Calculated properties

compound & space group & theory & result & measured \\
\hline
Mg₃ZnSTe₃ & R3m, rhombohedral & HSE06 & C33 72.32 GPa; C44 14.98 GPa; Poisson's ratio (Voigt–Reuss–Hill average) 0.329; longitudinal sound velocity v_l (polycrystalline) 4.132 km s⁻¹; polycrystalline shear wave velocity 2.087 km s⁻¹; elastic Debye temperature θ_D 225.2 K & - \\
Ta₂BeNb₃ & R3̄m, rhombohedral & PBEsol & C33 258.8 GPa; C44 45.75 GPa; Poisson's ratio (Voigt–Reuss–Hill average) 0.366; longitudinal sound velocity v_l (polycrystalline) 4.813 km s⁻¹; polycrystalline shear wave velocity 2.213 km s⁻¹; elastic Debye temperature θ_D 291.6 K & - \\
Ti₂N₂O & I4/mmm, tetragonal & WC & C33 251.7 GPa; C44 27.19 GPa; Poisson's ratio (Voigt–Reuss–Hill average) 0.391 & - \\
BaPtSn₂Si & I4mm, tetragonal & HSE12s & C33 136.4 GPa; C44 50.60 GPa; Γ-point frequency of the computational cell's topmost phonon branch 319.9 1/cm; enthalpy of mixing ΔH_mix from the I4mm end members BaPtSn₃ and BaPtSi₃ 26.04 meV atom⁻¹; Poisson's ratio (Voigt–Reuss–Hill average) 0.247; longitudinal sound velocity v_l (polycrystalline) 4.127 km s⁻¹ & - \\
Ti₃Mo₃AgAl & R3, rhombohedral & PBEsol & C33 247.0 GPa; C44 78.46 GPa; Poisson's ratio (Voigt–Reuss–Hill average) 0.345; longitudinal sound velocity v_l (polycrystalline) 5.832 km s⁻¹; polycrystalline shear wave velocity 2.837 km s⁻¹; elastic Debye temperature θ_D 380.2 K & - \\
KMgRhCl6 & P312 & PBEsol & C33 21.06 GPa; C44 7.58 GPa; Poisson's ratio (Voigt–Reuss–Hill average) 0.297; longitudinal sound velocity v_l (polycrystalline) 3.494 km s⁻¹; polycrystalline shear wave velocity 1.877 km s⁻¹; elastic Debye temperature θ_D 210.2 K & - \\
Na₂SrPbCl₆ & R3, rhombohedral & PBEsol & C33 26.30 GPa; C44 10.27 GPa; Poisson's ratio (Voigt–Reuss–Hill average) 0.340; longitudinal sound velocity v_l (polycrystalline) 3.163 km s⁻¹; polycrystalline shear wave velocity 1.559 km s⁻¹; elastic Debye temperature θ_D 171.3 K & - \\
Hf₂SiO & P6₃/mmc, hexagonal & HSE06 & C33 287.4 GPa; C44 109.7 GPa; Poisson's ratio (Voigt–Reuss–Hill average) 0.275; longitudinal sound velocity v_l (polycrystalline) 5.117 km s⁻¹; polycrystalline shear wave velocity 2.851 km s⁻¹; elastic Debye temperature θ_D 387.5 K & - \\
Sn₃SSe₃Te₂ & P3m1, trigonal & rev-vdW-DF2 & C33 24.45 GPa; C44 9.01 GPa; Poisson's ratio (Voigt–Reuss–Hill average) 0.316 & - \\
PtPbAsO₆ & P312, trigonal & HSE03 & C33 132.9 GPa; C44 57.28 GPa; Poisson's ratio (Voigt–Reuss–Hill average) 0.285; longitudinal sound velocity v_l (polycrystalline) 5.036 km s⁻¹; polycrystalline shear wave velocity 2.760 km s⁻¹; elastic Debye temperature θ_D 396.6 K & - \\
HgHf₂Ti & P4/mmm, tetragonal & PBEsol & C33 147.5 GPa; C44 74.45 GPa; Poisson's ratio (Voigt–Reuss–Hill average) 0.334; longitudinal sound velocity v_l (polycrystalline) 3.745 km s⁻¹; polycrystalline shear wave velocity 1.871 km s⁻¹; elastic Debye temperature θ_D 231.4 K & - \\
TlAg₂InCl₆ & R3̄, rhombohedral & PBEsol & C33 18.86 GPa; C44 6.07 GPa; Γ-point frequency of the computational cell's topmost phonon branch 255.0 1/cm; Poisson's ratio (Voigt–Reuss–Hill average) 0.326; longitudinal sound velocity v_l (polycrystalline) 2.480 km s⁻¹; polycrystalline shear wave velocity 1.261 km s⁻¹ & - \\
CaSO4 & I41/amd & r2SCAN & C33 230.1 GPa; C44 47.09 GPa; Poisson's ratio (Voigt–Reuss–Hill average) 0.299; longitudinal sound velocity v_l (polycrystalline) 6.644 km s⁻¹; polycrystalline shear wave velocity 3.554 km s⁻¹; elastic Debye temperature θ_D 511.2 K & CaSO4 (Cmcm): Poisson's ratio 0.273 (295 K, Voigt-Reuss-Hill average of measured elastic constants); CaSO4 (anhydrite, Cmcm): longitudinal speed of sound 6.15 km/s, transverse speed of sound 3.13 km/s (isotropic polycrystalline average) \\
KNaMg₂As₂ & P4mm, tetragonal & HSE06 & C33 38.96 GPa; C44 9.59 GPa; Poisson's ratio (Voigt–Reuss–Hill average) 0.274; longitudinal sound velocity v_l (polycrystalline) 4.265 km s⁻¹; polycrystalline shear wave velocity 2.379 km s⁻¹; elastic Debye temperature θ_D 269.2 K & - \\
Ti₂Pd₂Zn₂InAl & P4̄m2, tetragonal & PBEsol & C33 156.8 GPa; C44 68.28 GPa; Poisson's ratio (Voigt–Reuss–Hill average) 0.374; longitudinal sound velocity v_l (polycrystalline) 4.905 km s⁻¹; polycrystalline shear wave velocity 2.197 km s⁻¹; elastic Debye temperature θ_D 296.9 K & - \\
HfTa₃Cr₈ & P4̄m2, tetragonal & PBEsol & C33 355.4 GPa; C44 94.41 GPa; Poisson's ratio (Voigt–Reuss–Hill average) 0.340; longitudinal sound velocity v_l (polycrystalline) 5.627 km s⁻¹; polycrystalline shear wave velocity 2.768 km s⁻¹; elastic Debye temperature θ_D 387.3 K & - \\